First-principles data

- Sc3SbTe2 (Immm, no. 71), pH: 7: a Pourbaix diagram (r2SCAN+rVV10, with tabulated energies of ions and oxides) ΔG_pbx (pH 7, 0 V) 1.65 eV per atom, fraction of non-O, non-H atoms dissolved or released as gas at pH 7 and 0 V 0.00 %, Pilling–Bedworth ratio for the O-containing solids formed at pH 7 and 0 V 0.6
- Y3Ni19B10 (C2/m), pH: 7: a Pourbaix diagram (r2SCAN, with tabulated energies of ions and oxides) ΔG_pbx (pH 7, 0 V) 1.10 eV per atom, fraction of non-O, non-H atoms dissolved or released as gas at pH 7 and 0 V 41 %, Pilling–Bedworth ratio for the O-containing solids formed at pH 7 and 0 V 0.0